DFT results

SrZrN2 [R-3m] was studied in PW91, where its volume equals 15 Å³ per atom. PbSn4Se5 [I4/mmm] (+1.5% uniaxial strain along [100]) was studied in vdW-DF-C09, where its volume equals 28 Å³ per atom. Within PET-OMat-S (machine-learned potential), NaAg2BN2 [I4/mmm] is found to have a volume of 15 Å³ per atom. Within LDA, ordered Hf0.5Zr0.5SeTe [Pm] (-1.6% uniaxial strain along [001]) is found to have a volume of 26 Å³ per atom. rock-salt PbTe [Fm-3m] was studied in SCAN, where its volume equals 34 Å³ per atom. As measured, it has a volume of 33.73 Å³/atom (diffraction). orthorhombic SiSe2 [Ibam] (+0.5% biaxial strain in the (100) plane) was studied in SevenNet-0+D3(BJ) (machine-learned potential) (remark: doubtful: it relaxed to a cell whose proportions differ from the given one's by over 8%), where its volume equals 27 Å³ per atom. Experimentally, unstrained SiSe2 (Ibam) has a volume of 28.28 Å³/atom (diffraction). Within MACE-MPA-0 (machine-learned potential), MnPt3O8 [C2/m] (+1.5% biaxial strain in the (001) plane) is found to have a volume of 11 Å³ per atom. MgPb [Pmma] (-1% uniaxial strain along [010]) was studied in PBEsol, where its volume equals 25 Å³ per atom.